DFT results

monoclinic Pb5SnS5Se (Pm, monoclinic) by r2SCAN → cell volume per atom 27.0 A^3/atom
L12 VRh3 by r2SCAN → cell volume per atom 13.5 A^3/atom; vs measured: volume 13.66 Å³/atom (diffraction)
rhombohedral Pb2SnCdTe4 (R-3m, rhombohedral) by PBEsol → cell volume per atom 31.1 A^3/atom
monoclinic Cu2ZnSi2 (C2/m, monoclinic), -2% biaxial strain in the (001) plane by MACE-MPA-0 (machine-learned potential) → cell volume per atom 14.7 A^3/atom